| crystal | symmetry | functional | volume [Å³ per atom] | observed |
|---|---|---|---|---|
| Mg2AgAlS4 | I-4, tetragonal | r²SCAN | 22 | - |
| RuCu4Al5 | C2/m, monoclinic | HISS | 14 | - |
| antimonous chloride | Ama2, orthorhombic | PBEsol+D3(BJ) | 29 | - |
| NbC | Immm | HSE06 | 11 | NbC (Fm-3m): volume = 11.16 Å³/atom (diffraction) |